compound & space group & theory & remark & average volume per atom [Å³/atom] & expt. \\
\hline
Ga2Al3As2Sb3 & Cm & PBE & - & 27.4 & - \\
tetragonal GaIn2As3 & I-4m2 & PET-MAD-S 1.6 (machine-learned potential) & - & 26.5 & - \\
hexagonal AuAg4Sr & P-6m2 & PBEsol & - & 21.0 & - \\
Y4AsPSe3 & P-6m2 & LDA & - & 25.9 & - \\
monoclinic Zr7HfC5N3 & Cm & PBE & - & 12.7 & - \\
Ge3Sn3Si2 & Cm & SevenNet-l3i5 (machine-learned potential) & - & 26.7 & - \\
monoclinic ordered Ge0.5Si0.5O2 & C2/m & rigid-ion Morse (force field) & doubtful: it relaxed to a cell whose proportions differ from the given one's by over 8% & 9.7 & - \\
PdSe & P63/mmc & PET-OMat-S (machine-learned potential) & - & 18.7 & PdSe (P42/mbc): volume = 19.50 Å³/atom (153 K, diffraction) \\
GeSi2C2Sn & P3m1 & PET-MAD-S 1.6 (machine-learned potential) & - & 15.5 & - \\
Mo4SOSe3Te3 & Pm & rev-vdW-DF2 & - & 21.3 & - \\
trigonal Sn3CSi12 & P3m1 & GFN1-xTB (tight binding) & - & 21.3 & - \\
tetragonal HgLi2I4 & P-42m & PBE & - & 38.4 & - \\
monoclinic Ga2B2N2SbAs & Pm & MACE-MPA-0 (machine-learned potential) & - & 14.3 & - \\
SrPbHf2O6 & I-42m & PBEsol & - & 13.5 & - \\
LaZnSbO & P4/nmm & PET-OMat-S+D3(BJ) (machine-learned potential) & - & 20.6 & - \\
dhcp Al & - & SCAN & - & 16.2 & Al (Fm-3m): volume = 16.60 Å³/atom (diffraction) \\
monoclinic ordered MgSn0.5Si0.5N2 & Pc & PBEsol & - & 12.2 & - \\
trigonal ordered In0.5Ga0.5Se0.5Te0.5 & P3m1 & MACE-MPA-0+D3(BJ) (machine-learned potential) & - & 29.8 & - \\
cubic PtZrSi & F-43m & PET-OMat-S+D3(BJ) (machine-learned potential) & - & 18.6 & PtZrSi (Pnma): volume = 16.17 Å³/atom (295 K, diffraction) \\
FeSb & P63/mmc & PBE & - & 17.5 & - \\
monoclinic ordered W0.5Mo0.5S0.5Te0.5Se & Pm & PET-OMAD-S+D3(BJ) (machine-learned potential) & - & 19.4 & - \\
CuPt-ordered In0.5Al0.5P & - & PET-OMat-S (machine-learned potential) & - & 23.5 & - \\
TiN & - & r2SCAN & - & 9.5 & volume = 9.51 Å³/atom (diffraction) \\
wurtzite MgSe & - & PET-MAD-S 1.6 (machine-learned potential) & - & 26.4 & - \\